AlPO4 (space group P21), +2.4% biaxial strain in the (001) plane, other dimensions held
functional: HISS
computed Eg^dir: 8.200 eV

RhLiRb2Br6 (space group #164)
functional: DD-r2SCANH
computed Eg^dir: 4.325 eV

ZnCu2SiS2Te2 (space group #5)
functional: PBEsol+D3(BJ)
computed Eg^dir: 0.863 eV

rock-salt CdS (space group Fm-3m)
functional: HSE
computed Eg^dir: 2.775 eV
measured: CdS (wurtzite, P63mc): band gap 2.42 eV (at Γ)

ordered AlP0.5As0.5 (space group #26), +0.5% uniaxial strain along [100]
functional: DSH
computed Eg^dir: 2.566 eV

Cu2CdCl4 (space group P-42m)
functional: HSE
computed Eg^dir: 2.465 eV

ordered In0.75Ga0.25N (space group #160)
functional: HISS
computed Eg^dir: 1.497 eV

Al5P3BiSb (space group #160)
functional: TASK
computed Eg^dir: 1.019 eV

In3AlBi4 (space group P-4m2)
functional: B1WC
remark: doubtful: the run may have ended in a false, metastable or unconverged electronic or spin state
computed Eg^dir: 0.405 eV

BaSeSO6 (space group R3), +1.6% biaxial strain in the (0001) plane, other dimensions held
functional: rVV10
computed Eg^dir: 3.096 eV

BeSrSbH (space group #156), on the lattice of CaBeSbH
functional: GGA-PBEsol
computed Eg^dir: 1.937 eV

BiLu2PO8 (space group #5)
functional: HSE
computed Eg^dir: 3.200 eV

CuLaS2 (space group #156)
functional: GGA-PBEsol
computed Eg^dir: 1.835 eV

ordered Zr0.5Ti0.5O2 (space group #7)
functional: HSE
computed Eg^dir: 4.694 eV
measured: Zr0.5Ti0.5O2 (alloy, Pbcn): band gap 3.65 eV (diffuse reflectance at room temperature)

MoWPbSrO8 (space group #82)
functional: GGA-PBEsol
computed Eg^dir: 3.328 eV

K2Cs2OIBr (space group #107)
functional: GW (G₀W₀@PBEsol)
computed Eg^dir: 2.885 eV